Calculated properties

With r2SCAN+rVV10, we obtain for PbAg₂O₂ (I4₁/amd, No. 141) a calculated smallest direct gap of 1.511 eV.
Calculations on wurtzite AlAs (P63mc) with RPBE+D3 yield a lowest optical phonon frequency at Γ (imaginary shown as negative) of 68.65 1/cm.
With DFT-r2SCAN, we obtain for YScSi2O7 (C2) (+3.6% biaxial strain in the (001) plane) an atomic volume of 12.6 A^3/atom.
Calculations on In₂GaAlSe₆ (P6̄m2, No. 187) with DFT-PBEsol yield an arithmetic mean of the Voigt and Reuss shear moduli of 19.19 GPa, a Hill-averaged Young's modulus of 52.32 GPa, an elastic stiffness constant C11 of 85.72 GPa, an elastic stiffness constant C12 of 68.83 GPa, an elastic stiffness constant C13 of 36.37 GPa and an elastic stiffness constant C33 of 119.5 GPa.
With DFT-PBEsol, we obtain for fcc Co an elastic stiffness constant C12 of 195.4 GPa, an elastic stiffness constant C44 of 163.0 GPa and a maximum spin magnetic moment on a single atom of 1.634 Bohr magnetons. Experimentally, it has a C12 of 160 GPa (298 K) and a C44 of 92 GPa (298 K). Experimentally, Co (cubic close-packed (fcc), nanocrystalline, Fm-3m) has an ordered moment of 1.8 μB (film, 21.6 nm, for Co, 300 K, SQUID magnetometry).
Calculations on NbRh (Pmma, No. 51) (uniaxial strain ∥ [010]: +2%) with DFT-PBEsol yield a calculated energy band gap of 0.00 eV. As measured, unstrained NbRh (B19, Pmma) has a band gap of 0 eV (a metal, no gap).
Calculations on Ga₈Te₂Se₅S (P3m1, No. 156) with PBE+D3(BJ) yield an atomic volume of 25.6 A^3/atom.
Calculations on Zr₂SnHfO₈ (I4̄2m, No. 121) with DFT-HSE06 yield a calculated smallest direct gap of 5.354 eV.